Calculated properties

HSE06 run on Cd3 S3 Te1 Zn1 in Pm finished: min. S–1NN distance = 2.338 angstrom, longest S–neighbour distance in the first coordination sphere = 2.570 angstrom
rVV10 run on Sb4 Se3 in Pnma, under 2 GPa finished: computed minimum direct energy gap = 0.467 eV
r²SCAN-L run on As4 Ca1 Mg5 in P-3m1 finished: mh* (harmonic average over directions) = 0.281 m_0
r²SCAN run on Al1 Ga2 Ir3 Rh3 Sc3 in Imm2 finished: formation enthalpy = -1.03 eV per atom
PET-OMAD-S (machine-learned potential) run on CsKAg2Te2 in P-3m1 finished: elastic constant C44 = 11.43 GPa, Poisson's ratio (Voigt–Reuss–Hill average) = 0.251, isotropic aggregate VP = 2.889 km s⁻¹, transverse elastic wave velocity in the polycrystal = 1.666 km s⁻¹, elastic Debye temperature θD = 171.0 K
r²SCAN run on ZnPbHg2SeTe3 in Pmm2 finished: computed minimum direct energy gap = 0.471 eV
HSE06 run on Mg5 Se2 Te3 in I-4m2, uniaxially strained by -1.6% along [001] finished: computed electronic band gap = 3.10 eV
PET-OMat-S (machine-learned potential) run on Ir1 Nb1 Ni1 Pt1 in Pmmm finished: formation enthalpy = -0.47 eV per atom
r²SCAN+SOC run on La1 Ru2 Si2 Y1 in P4mm finished: density of states within about 0.2 eV of the Fermi energy = 0.672 states/eV per atom
r²SCAN run on Mg2 O1 S1 in Pmmn, under 6 GPa finished: longest S–neighbour distance in the first coordination sphere = 2.729 angstrom, volume strain εV = -5.203 %
HSE06 run on Cu2 Ge1 Mg1 Te4 in I-4 finished: average electron effective mass = 0.24 m_0
r²SCANh run on Cd3 Hg1 S4 in R3m finished: computed minimum direct energy gap = 1.437 eV
PBEsol run on Al1 Fe4 Ga1 Pt4 in P2/m finished: Fe2Pt2Al–Fe2Pt2Ga mixing energy (C2/m endmembers as reference) = -1.182 meV atom⁻¹, Poisson's ratio (Voigt–Reuss–Hill average) = 0.367, isotropic aggregate VP = 4.556 km s⁻¹, transverse elastic wave velocity in the polycrystal = 2.088 km s⁻¹, elastic Debye temperature θD = 294.9 K
PET-MAD-S 1.6 (machine-learned potential) run on At2 Cl2 Cs2 Pb1 in I4/mmm finished: formation enthalpy = -1.63 eV per atom
PBEsol run on As1 Gd1 Ni1 in P63/mmc finished: wavenumber of the lowest-lying optical phonon at the Brillouin zone centre (negative if imaginary) = 58.03 1/cm
PBEsol run on Al4NP2As in Cm finished: transverse elastic wave velocity in the polycrystal = 4.081 km s⁻¹, elastic Debye temperature θD = 517.5 K
HSE12s+SOC run on B1 In2 Ir2 in C2/m finished: density of states within about 0.4 eV of the Fermi energy = 0.276 states/eV per atom
r²SCAN run on Ag2 Hf1 O6 W1 in R-3, with the lattice vectors of Na2HfWO6 finished: static dielectric constant = 88.7
rev-vdW-DF2 run on Ag1 Ca2 Rh2 in C2/m finished: density of states within about 0.4 eV of the Fermi energy = 0.712 states/eV per atom
HSE06 run on Na2 Rh1 in Fm-3m finished: cell volume per atom = 28.8 Å³ per atom
r²SCAN run on La2 Pd1 Sn3 in Cm finished: average first-shell bond length around the La site = 3.555 angstrom
PET-OMat-S (machine-learned potential) run on zincblende beryllium sulfide in F-43m, -1% isotropic strain within the (110) plane finished: mean κ_lat (T = 300 K) = 186.7 W/(m K), isotropic average of the lattice thermal conductivity tensor at room temperature in the absence of isotopic disorder = 203.4 W/(m K)
r²SCAN run on F2 O1 Se1 Y2 in R-3m finished: static dielectric constant = 14.4
vdW-DF-C09 run on rutile tin dioxide, +4.5% shear, axes [100] and [001] finished: computed electronic band gap = 0.28 eV [expt.: unstrained SnO2 (P42/mnm): band gap 3.6 eV (300 K, optical)]
LDA run on La2 Ni1 Pd1 Sb2 in P-6m2 finished: density of states within about 0.2 eV of the Fermi energy = 0.517 states/eV per atom
HSEsol run on Cu1 Ru2 Ti6 Zn3 in Cmmm finished: computed electronic band gap = 0.00 eV
SG4 run on AlP (aluminum phosphide) in P42/mnm, -3% isotropic strain within the (100) plane finished: wavenumber of the lowest-lying optical phonon at the Brillouin zone centre (negative if imaginary) = 57.72 1/cm, mean high-frequency relative permittivity = 8.535, static refractive index n(0) averaged over directions = 2.921 [expt.: unstrained AlP (F-43m): electronic permittivity 7.54, refractive index 3.03 (near the band-gap wavelength)]
DSH run on Au2 Ca1 F8 in C2/m finished: computed minimum direct energy gap = 7.151 eV
MGGAC run on LiGaTe2 (lithium gallium telluride) in P-4m2 finished: computed minimum direct energy gap = 1.768 eV [expt.: LiGaTe2 (I-42d): band gap 2.41 eV]
r²SCAN run on Al1 Ga3 O6 in Cm finished: Ga–neighbour distance averaged over the 4 closest atoms = 1.923 angstrom, Al–neighbour distance averaged over the 4 closest atoms = 1.786 angstrom
PET-OMAD-S (machine-learned potential) run on Ag5 Ca1 Mg1 in I-4m2 finished: formation enthalpy = -0.22 eV per atom
AM05 run on inverse perovskite Sr3SnO, uniaxially strained by -1.6% along [001] finished: strain-induced change in total energy = 1.912 meV atom⁻¹, uniaxial stress σ (positive in tension) = -1.428 GPa